When the (010) surface of Nb2GeS [Imm2] (3.5 Å film) is calculated with PBEsol, the theoretical bandgap is 0.00 eV.
We ran PBEsol on bismuth incorporated on the tin sublattice (next to 4 Ge) in ordered Sn0.5Ge0.25Si0.25 [P3m1] (1 in 16) and found that its density of states N(E) averaged over approximately E_F ± 0.4 eV is 0.206 states/eV per atom.
When a (100)-oriented Ag1 Br1 Cl3 Li3 surface [I4mm] (5.2 Å film) is calculated with PBEsol, the conduction band minimum below the vacuum level is 3.01 eV.
When Al3 Cd1 In1 Mg1 S8 [R3m] is calculated with LAK (remark: doubtful: it includes the strain energy of another functional's geometry), the formation energy referenced to the F-43m phases of MgCdIn4S8 and MgCdAl4S8 is 16.08 meV atom⁻¹.
We ran AM05 on a neutral aluminum-on-scandium antisite (site 1 of 2) in Al1 In1 N6 Sc4 [Cmmm] (24-atom cell, from the pure elements) (remark: doubtful: it includes the strain energy of another functional's geometry) and found that its E_form is 2.19 eV.
When As substituting for C (site 3 of 5) in TaSi4C5 [P3m1] (1 in 20) is calculated with r²SCAN, the density of states N(E) averaged over approximately E_F ± 0.4 eV is 0.156 states/eV per atom.
We ran rev-vdW-DF2 on ordered GeS0.5Se0.5 [Pmc21] and found that its cell volume per atom is 22.2 Å3/atom.
We ran PBE on In3 O6 Sc1 [R3] and found that its heat of formation is -2.04 eV/atom.
We ran PBEsol on phosphorus incorporated on the oxygen sublattice (site 2 of 4) in Hf1 O8 Ti2 Zr1 [Cmm2] (12.5% P) and found that its unit cell dimension a is 6.529 Å, its cell parameter along the b axis is 7.926 Å, its c-axis length is 6.230 Å, its average bond length at the dopant site (3 nearest neighbors) is 2.563 Å and its change in cell volume per atom is 16.92 %.
We ran PBE on the (111) surface of bcc Fe [Im-3m] (5.6 Å film) and found that its theoretical bandgap is 0.00 eV. Measurements on bulk Fe (Im-3m) find a band gap of 0 eV (a metal, no gap).
We ran r²SCAN on Ge31 P1 [I-43m] and found that its density of states N(E) averaged over approximately E_F ± 0.4 eV is 0.190 states/eV per atom.
We ran HSE06 on a (110)-oriented zinc blende Sn0.5Ge0.5 surface (4.3 Å film, hydrogen-capped) and found that its theoretical bandgap is 2.26 eV.
When the (11-20) surface of NbMoB4 [P6/mmm] (9.2 Å film) is calculated with PBEsol, the density of states N(E) averaged over approximately E_F ± 0.2 eV is 0.453 states/eV per atom.
When neutral interstitial hydrogen in Al1 As1 In1 Sb1 [R3m] (28-atom cell) is calculated with r²SCAN, the density of states N(E) averaged over approximately E_F ± 0.4 eV is 0.354 states/eV per atom.
When Ga1 O3 Ti1 [R3c] is calculated with PBE, the net magnetic moment μ is 0.20 μB/atom.
We ran HSE06@PBE on a (10-11)-oriented epsilon-indium sulfide surface (11.0 Å film) and found that its theoretical direct band gap is 1.718 eV. When bulk In2S3 (β, tetragonal, spinel type, I41/amd) is measured, the smallest direct gap is 2.03 eV.
When HfPtS2Se2 [Pm] is calculated with rev-vdW-DF2, the frequency of the lowest Γ-point optical mode (negative values denote imaginary frequencies) is 74.05 cm⁻¹.
When sulfur incorporated on the arsenic sublattice in ordered AlP0.5As0.5 [R3m] (1 in 7) is calculated with PBE, the theoretical width of the largest electronic gap close to E_F is 1.524 eV and the theoretical electronic gap between occupied and empty levels is 0.000 eV.
When an ultrathin sheet of Bi1 Sb3 Se4 Te2 [Pm] (2 layers) is calculated with r2SCAN+rVV10, the theoretical bandgap is 0.68 eV.
We ran revPBE on a (010)-oriented Nb2 Zr1 surface [Fmmm] (19.7 Å film) and found that its workfunction is 3.70 eV.
We ran PBE on the (11-20) surface of MnZnOS [P3m1] (3.6 Å film) and found that its conduction band minimum below the vacuum level is 3.57 eV.
When Al3 As1 P2 [Imm2] is calculated with PET-OMAD-S (machine-learned potential), the cell volume per atom is 21.2 Å3/atom.
We ran HSE06@PBE on the (0001) surface of akimotoite (MgSiO3) [R-3] (4.6 Å film) and found that its theoretical direct band gap is 4.801 eV. In the lab, bulk MgSiO3 (enstatite, Pbca) shows a band gap of 8.8 eV (300 K, normal-incidence specular reflectance).
When a (10-10)-oriented C1 Hf2 N1 surface [P-3m1] (10.9 Å film) is calculated with r²SCAN, the density of states N(E) averaged over approximately E_F ± 0.2 eV is 0.449 states/eV per atom.